Simulation summary

r2SCAN meta-GGA gives HfPtPdCu [I-4m2, #119] a density of states within about 0.2 eV of the Fermi energy of 0.349 states/eV per atom and a mean carrier speed at the Fermi energy of 5.782 10⁵ m/s. DFT (PBEsol) predicts that Sr3CoIrO6 [R-3c] has a density of states within about 0.4 eV of the Fermi energy of 0.479 states/eV per atom, a spin polarization around the Fermi energy of -53.37 % and a largest local spin magnetic moment μ_spin of 2.623 μB. Experiment gives it an ordered moment of 3.6 μB (for Co, 4 K, neutron powder diffraction). r²SCAN+D3(BJ) gives sulfur on the nitrogen site in Ba4N2FBr [R-3m, #166] (1-in-8 replacement) a substitution energy E_sub of -2.38 eV. r²SCAN+rVV10 gives Zr4MnRh3 [P4/mmm, #123] (remark: doubtful: it includes the strain energy of another functional's geometry) an E_f of -0.62 eV per atom. r2SCAN meta-GGA predicts that Hf3Te2 [I4/mmm, #139] has a density of states within about 0.4 eV of the Fermi energy of 0.514 states/eV per atom. r²SCAN+D3(BJ)-ATM gives the (100) surface plane of ordered In0.5Ga0.5As [P-4m2, #115] (6.2 Å thick film) a VBM depth below vacuum of 5.04 eV. r²SCAN+SOC predicts that the (110) surface of CaPtPdIn [F-43m] (9.4 Å film) has a surface energy per unit area of 0.59 J m-2. SCAN+rVV10 predicts that a neutral P vacancy (site 2 of 3) in In5P3AsSb [Cm] (30-atom cell, from the pure elements) (remark: doubtful: it includes the strain energy of another functional's geometry) has a formation energy E_f of 2.50 eV. r2SCAN meta-GGA gives As substituting for Te (site 4 of 8) in Mg3Cd5Te8 [Pm] (1 in 16) a substitution energy E_sub of 1.89 eV. GAM gives a neutral Pd vacancy (site 1 of 5) in MgPd14In [P4/mmm] (32-atom cell, from the pure elements) (remark: doubtful: it includes the strain energy of another functional's geometry) a formation energy E_f of 1.26 eV. PET-MAD-S 1.6 (machine-learned potential) gives hafnium on the scandium site (12-fold site) in Sc4O [Pm-3m, #221] (1-in-32 replacement) a substitution energy E_sub of 0.04 eV. HISS predicts that niobium on the hafnium site (next to 4 Se and 2 Te) in Hf3ZrSe5Te3 [P1, #1] (1-in-6 replacement) has a calculated largest energy gap near the Fermi level of 0.235 eV and a calculated ε(lowest unoccupied) − ε(highest occupied) of 0.235 eV. DFT (PBEsol) predicts that HfTiNbSi6 [Imm2, #44] (remark: without LO-TO splitting) has a highest-frequency Γ mode without LO–TO splitting of 339 cm^-1. r²SCAN-L gives AgTeCl5F [I4mm, #107] a density of states within about 0.4 eV of the Fermi energy of 0.167 states/eV per atom. HSE06 hybrid DFT gives a neutral aluminum-on-gallium antisite (site 2 of 4) in Ga2AlPSb2 [P1, #1] (36-atom simulation cell) a calculated largest energy gap near the Fermi level of 0.962 eV and a calculated ε(lowest unoccupied) − ε(highest occupied) of 0.962 eV. r2SCAN meta-GGA gives La6SbTe3S2 [C2/m] an average volume per atom of 31.4 Å3/atom. HSE06 hybrid DFT gives a neutral arsenic self-interstitial in Fr3As [P6_3/mmc, #194] (As-rich case, periodic cell with 24 atoms) (remark: doubtful: it includes the strain energy of another functional's geometry) a formation energy E_f of 1.81 eV. EAM (force field) gives the (001) surface plane of Fe2Co [Fmmm, #69] (11.9 Å thick film) a surface energy per unit area of 1.53 J m-2. r²SCAN+D4 predicts that the (100) surface plane of Zn2GaNO2 [Cmc2_1, #36] (14.4 Å thick film) has an electron affinity χ of 3.96 eV. PBEsol+U gives the (11-20) surface of PdNiF6 [R-3] (12.3 Å film) a magnetization M of 0.25 μ_B/atom. AM05 gives a neutral tellurium self-interstitial in CaMo6Te6 [P-6, #174] (26-atom simulation cell) (remark: doubtful: the moment doesn't fit the electron count, so bands are partly filled on this k-mesh) a calculated ε(lowest unoccupied) − ε(highest occupied) of 0.000 eV. DFT (PBEsol) gives the (110) surface plane of TiSnS4 [Imma, #74] (7.5 Å thick film) an electron affinity χ of 5.51 eV. SOGGA gives Ge substituting for C (next to 3 Si and 1 Ti) in NbTi2SiC4 [P3m1] (1 in 16) a density of states within about 0.4 eV of the Fermi energy of 0.342 states/eV per atom. DFT-LDA gives the (110) surface plane of ordered Hg0.5Zn0.5Se [I-42d, #122] (4.2 Å thick film) a VBM depth below vacuum of 5.85 eV.